Simulation summary

With GGA-PBEsol, we obtain for the neutral point defect V_Cu in Pt2CuAl (P4/mmm) (32-site supercell) a density of states within about 0.4 eV of the Fermi level of 0.255 states/eV per atom. With rev-vdW-DF2, we obtain for Ag substituting for Co in fluorite-type CoSi2 (Fm-3m) (1 in 8) a density of states within about 0.4 eV of the Fermi level of 0.280 states/eV per atom. Calculations on Al2SbBi (Pm) with r²SCAN yield a theoretical widest gap near the Fermi level of 0.936 eV and a theoretical gap between filled and empty levels of 0.936 eV. Calculations on Na2CuTiS4 (P-6m2) with GGA-PBEsol yield a lattice constant a of 4.002 Å and a lattice constant c of 11.73 Å. With GGA-PBE, we obtain for HfSnGe2O8 (C222) a mean electronic relative permittivity of 4.230 and a long-wavelength refractive index (mean over directions) of 2.057. With GGA-PBEsol, we obtain for HfTa2C3 (P-3m1) a lowest optical phonon at the zone centre (negative if imaginary) of 109.3 cm⁻¹. Calculations on Se (Pm-3m) with PBE+D3 yield a density of states within about 0.4 eV of the Fermi level of 0.523 states/eV per atom. With r2SCAN+D3(BJ), we obtain for the point defect Br_S (site 4 of 4) in TaWS4 (P-3m1) (1 in every 24 substituted) a substitution energy of 0.0 eV. Calculations on the point defect N_O (site 1 of 2) in Na2TaNbO6 (R3) (1 in every 18 substituted) with MACE-MPA-0 (machine-learned potential) yield a substitution energy of 4.6 eV. Calculations on RbYCdAs2(010) surface (Cmc2_1) (15.0 Å slab) with PBE0@PBE yield a theoretical band gap of 1.6 eV. With PBE+D3(BJ), we obtain for a sheet of HfSn4S10 (C2/m) (1 layer) (remark: doubtful: the k-mesh, or the interpolation on it, may be too coarse) an ionization potential of 6.7 eV. With r²SCAN, we obtain for FeB-type YNi(010) surface (4.1 Å slab) (remark: doubtful) a work function of 3.2 eV. Calculations on Sn(100) surface (Imma) (14.4 Å slab) with GGA-PBEsol yield a theoretical band gap of 0.0 eV. As measured, bulk Sn (α, Fd-3m) has a band gap of 0.0 eV (0 K). With PBE+D3(BJ), we obtain for InTe (P-6m2) a volume of 35 Å³ per atom. When InTe (Fm-3m) is measured, the volume is 29.22 Å³/atom (diffraction). With GGA-PBE, we obtain for InGaSb2 (Cm) a volume of 33 Å³ per atom. With GGA-PBE, we obtain for Ca2PbO4(010) surface (Pbam) (14.9 Å slab) a surface energy of 1.0 J/m².